compound & space group & system & theory & remark & result & experiment \\
\hline
SnSi$_4$Ge$_2$C & Cm & -3% equibiaxial strain in (001) & GFN1-xTB (tight binding) & - & strain energy 12.05 meV/atom; avg. in-plane stress (+ = tension) -3.233 GPa & - \\
LiAuNb & Cmme & - & PET-OMat-S (machine-learned potential) & - & mean atomic volume 17.2 Å^3/atom & - \\
TiAg3 & P63/mmc & - & optB88-vdW & - & density of states within about 0.2 eV of the Fermi energy 1.028 states/eV per atom; spin polarization P close to the Fermi level 26.15 %; highest spin moment of any atom 0.780 Bohr magnetons & - \\
aluminium phosphide & P4$_2$/mnm & under uniaxial strain of +3% in the [001] direction & PET-OMAD-S (machine-learned potential) & - & mean atomic volume 21.6 Å^3/atom & - \\
Ta2Nb2VN5 & P3m1 & - & MS-PBEl & - & mean atomic volume 10.4 Å^3/atom & - \\
Ga$_2$InAl$_2$As$_5$ & Cm & -2.4% equibiaxial strain in (010) & DFT (r2SCAN) & - & strain energy 13.30 meV/atom; avg. in-plane stress (+ = tension) -3.793 GPa & - \\
CsAuH2 & R-3m & - & DFT-PBEsol & doubtful: it relaxed to a cell whose proportions differ from the given one's by over 8% & calculated minimum direct band gap 3.437 eV & - \\
Pb2H2O2ClBr & P3m1 & - & OFR2 & - & mean atomic volume 18.9 Å^3/atom & - \\
AuIrHf$_4$ & P4/mmm & - & hybrid DFT (HSE06) & without LO-TO splitting & maximum zone-center phonon frequency (no LO-TO splitting) 185 cm-1 & - \\
Na$_2$TeSOF$_4$ & Cm & - & hybrid DFT (HSE06) & doubtful: it includes the strain energy of another functional's geometry & E$_{form}$ -1.81 eV per atom & - \\
cesium hexafluoroiodate(V) & R$\bar{3}$m & - & DFT-PBEsol & - & E$_{form}$ -2.04 eV per atom & - \\
ScSeF & C2/m & +1.5% biaxial strain in the (001) plane & HSE06+D3 & - & longest F–neighbour distance in the first coordination sphere 2.189 Å; strain perpendicular to the (001) plane -1.396 % & - \\
ZnAuYLa & F$\bar{4}$3m & - & DFT-PBEsol & - & lowest zone-centre optic mode frequency (negative when imaginary) 60.46 cm-1 & - \\
Sn$_2$Zn$_2$Cu$_4$Se$_7$S & P1 & under 3 GPa pressure & PET-MAD-S 1.6 (machine-learned potential) & - & lowest zone-centre optic mode frequency (negative when imaginary) 38.99 cm-1 & - \\
Zn$_5$MgS$_3$Se$_3$ & P3m1 & - & PBEsol+D3 & - & mean atomic volume 21.3 Å^3/atom & - \\
cesium hexabromotungstate(V) & R$\bar{3}$m & +4.5% equibiaxial strain in (0001) & mBEEF & - & density of states within about 0.2 eV of the Fermi energy 1.580 states/eV per atom; strain energy 7.068 meV/atom; avg. in-plane stress (+ = tension) 0.647 GPa & - \\
Co3Si & P63/mmc & - & rVV10 & - & density of states within about 0.2 eV of the Fermi energy 1.162 states/eV per atom & - \\
Ti$_2$Se & P6$_3$/mmc & - & PBEsol+DMFT & - & largest long-lived d-shell local moment in the paramagnetic state 0.127 Bohr magnetons; maximum short-time (τ = 0) d-shell moment 1.630 Bohr magnetons; mass enhancement factor 1.215 & - \\
dipotassium telluride & P4/nmm & - & hybrid DFT (HSE06) & - & mean atomic volume 42.3 Å^3/atom & K2Te (Fm-3m): volume = 46.50 Å³/atom (diffraction) \\
B2PSb & R3m & - & DFT-PBEsol & - & mean atomic volume 14.6 Å^3/atom & - \\
Ti$_2$NbZrN$_4$ & Pmm2 & - & hybrid DFT (HSE06) & doubtful: it includes the strain energy of another functional's geometry & E$_{form}$ -1.58 eV per atom & - \\
Au$_2$CuPt$_6$La$_3$ & C2/m & - & DFT-PBEsol & - & mean atomic volume 18.5 Å^3/atom & - \\
TaSi2 & Cmcm & - & vdW-DF-cx & - & density of states within about 0.2 eV of the Fermi energy 0.418 states/eV per atom & - \\
platinum & Fm$\bar{3}$m & - & LDA (VWN) & - & density of states within about 0.2 eV of the Fermi energy 1.800 states/eV per atom; average Fermi velocity 4.353 10⁵ m/s & - \\